DFT results

Formula	Symmetry	Functional	Volume per atom [Å³ per atom]	experiment
ordered MnNi₆In₀.₅Ga₀.₅	I4/mmm, no. 139	SevenNet-0 (machine-learned potential)	11.6	-
Mg3Al2SiO8	Cm	MACE-MPA-0+D3(BJ) (machine-learned potential)	10.1	-
CaH₂F₄	Fddd, no. 70	r2SCAN	10.5	-
InSbS₃	Cm, no. 8	HSE06+D3(BJ)	22.3	-
RuIrNi2Al4	R-3m	MACE-MPA-0 (machine-learned potential)	12.9	-
BaMg₃Ga₂	C2/m, no. 12	PBEsol	24.9	-
CoAgAl	I4mm, no. 107	r2SCAN	13.6	-
MnFeAl	P4/nmm	PET-OMat-S (machine-learned potential)	11.8	-
Li₄OBrCl	Cmcm, no. 63	LDA	13.1	-
Y₄BSeS₂	Cmmm, no. 65	HSE06	21.4	-
WMo2STe5	Cm	r2SCAN+rVV10	24.9	-
Ir₂Cu₃	R3̄m, no. 166	r2SCAN	12.9	-
Pd7Al3	C2/m	PBEsol	14.2	-
MoFe4	I4/m	MACE-MPA-0 (machine-learned potential)	12.5	-
Ta₆NiGe₂	P6̄2m, no. 189	PET-OMat-S (machine-learned potential)	16.7	-
La6PdIn2	P-62m	HSE06	32.3	-
Ni₃Sb	I4/mmm, no. 139	r2SCAN	12.6	Ni3Sb (Pmmn): volume = 13.02 Å³/atom (diffraction)
ZrTaC₂	P4/nmm, no. 129	r2SCAN	12.0	-
CoFe	Pm3̄m, no. 221	PBEsol	10.9	volume = 11.66 Å³/atom (diffraction)
In2Ti2O7	C2/m	HSE06	13.7	-
Hf₃Se₄	C2/m, no. 12	PBEsol	21.2	-
NiZn₅	Amm2, no. 38	HSE06	13.6	-
ordered Mg₀.₈Zn₀.₂Y	P4/mmm, no. 123	r2SCAN	26.7	-
SrCu₃Ge₂	C2/m, no. 12	r2SCAN	17.7	-